{"compound": "CdNiC2O6", "space_group": "No. 148", "method": "TASK", "maximum spin magnetic moment on a single atom [μ_B]": 1.739}
{"compound": "CuAgSe4O10", "space_group": "No. 2", "method": "HISS", "maximum spin magnetic moment on a single atom [μ_B]": 0.773}
{"compound": "NiZrF6", "space_group": "No. 225", "system": "under biaxial strain of -1.5% in the (001) plane", "method": "PBE0-1/3", "maximum spin magnetic moment on a single atom [μ_B]": 1.830, "E_strained − E_unstrained [meV per atom]": 5.693, "average in-plane stress (σxx + σyy)/2 (tensile > 0) [GPa]": -3.972}
{"compound": "KCoO2", "space_group": "P4/nmm", "system": "+2% biaxial strain in the (001) plane", "method": "PBEsol", "remark": "not the ground state", "maximum spin magnetic moment on a single atom [μ_B]": 2.659, "E_strained − E_unstrained [meV per atom]": 6.236, "average in-plane stress (σxx + σyy)/2 (tensile > 0) [GPa]": 3.459}
{"compound": "NdOF (neodymium oxyfluoride)", "space_group": "No. 129", "method": "PBEsol", "maximum spin magnetic moment on a single atom [μ_B]": 2.868}
{"compound": "AgCuF6", "space_group": "No. 148", "system": "under biaxial strain of -1.2% in the (11-20) plane", "method": "HISS", "maximum spin magnetic moment on a single atom [μ_B]": 1.331, "E_strained − E_unstrained [meV per atom]": 1.296, "average in-plane stress (σxx + σyy)/2 (tensile > 0) [GPa]": -1.402}
{"compound": "SrTiF5", "space_group": "No. 15", "system": "at a pressure of 6 GPa", "method": "r2SCANh", "maximum spin magnetic moment on a single atom [μ_B]": 0.748}
{"compound": "CdHgVO4", "space_group": "Cm", "method": "mTASK", "maximum spin magnetic moment on a single atom [μ_B]": 1.219}
{"compound": "Cu2MnSnS4 (copper manganese tin sulfide)", "space_group": "No. 82", "system": "lattice parameters set to Cu2MgSnS4 values", "method": "HISS", "maximum spin magnetic moment on a single atom [μ_B]": 4.432, "experiment": "unstrained Cu2MnSnS4 (I-42m): ordered moment = 4.28 μB (single crystal, for Mn, 2 K, single-crystal neutron diffraction)"}
{"compound": "DyMn2O6", "space_group": "No. 162", "method": "PBEsol", "maximum spin magnetic moment on a single atom [μ_B]": 4.986}
{"compound": "CsOsF6 (cesium hexafluoroosmate(V))", "space_group": "No. 166", "method": "r2SCAN+SOC", "maximum spin magnetic moment on a single atom [μ_B]": 2.212, "maximum magnitude of the site-projected orbital moment [μ_B]": 0.100}
{"compound": "L12-ordered Pt3Ni", "method": "PBEsol", "maximum spin magnetic moment on a single atom [μ_B]": 0.710}